{"compound": "ZrTi4N5", "space_group": "R-3m", "method": "DFT (PBEsol)", "volume [Å³/atom]": 9.8}
{"compound": "NbMo3N4", "space_group": "P2/m", "system": "-0.5% uniaxial strain along [001]", "method": "PET-OMat-S (machine-learned potential)", "volume [Å³/atom]": 10.3}
{"compound": "PbGePAs", "space_group": "R3m", "method": "PBE+D3(BJ)", "volume [Å³/atom]": 28.8}
{"compound": "zinc-blende gallium monoarsenide", "system": "+0.75% (001) biaxial strain", "method": "DFT (PBE)", "volume [Å³/atom]": 23.9, "lab value": "unstrained GaAs (F-43m): volume = 22.59 Å³/atom (diffraction)"}
{"compound": "Sc2Te3 (scandium sesquitelluride)", "space_group": "R-3m", "method": "PBE+D3(BJ)", "volume [Å³/atom]": 28.4, "lab value": "Sc2Te3 (Fddd): volume = 29.41 Å³/atom (298 K, diffraction)"}
{"compound": "MgCuO2", "space_group": "Amm2", "method": "rev-vdW-DF2", "volume [Å³/atom]": 10.4}
{"compound": "Ba4ZrTiSn2O12", "space_group": "I4/mmm", "system": "+1% (100) biaxial strain", "method": "rigid-ion Morse (force field)", "volume [Å³/atom]": 14.1}
{"compound": "ScIn2N3", "space_group": "P3m1", "method": "PET-OMAD-S (machine-learned potential)", "volume [Å³/atom]": 15.0}
{"compound": "CdHgSeTe", "space_group": "Pmm2", "system": "-3% (001) biaxial strain", "method": "PET-OMat-S (machine-learned potential)", "volume [Å³/atom]": 32.7}
{"compound": "Nb2CSi", "space_group": "Pmmn", "system": "at 12 GPa", "method": "DFT (r2SCAN)", "volume [Å³/atom]": 13.5}
{"compound": "HgPdSi2", "space_group": "Cmcm", "method": "DFT (PBE)", "volume [Å³/atom]": 17.9}
{"compound": "alpha-titanium", "system": "+0.8% (0001) biaxial strain", "method": "GFN1-xTB (tight binding)", "volume [Å³/atom]": 18.5, "lab value": "unstrained Ti (P63/mmc): volume = 17.66 Å³/atom (diffraction)"}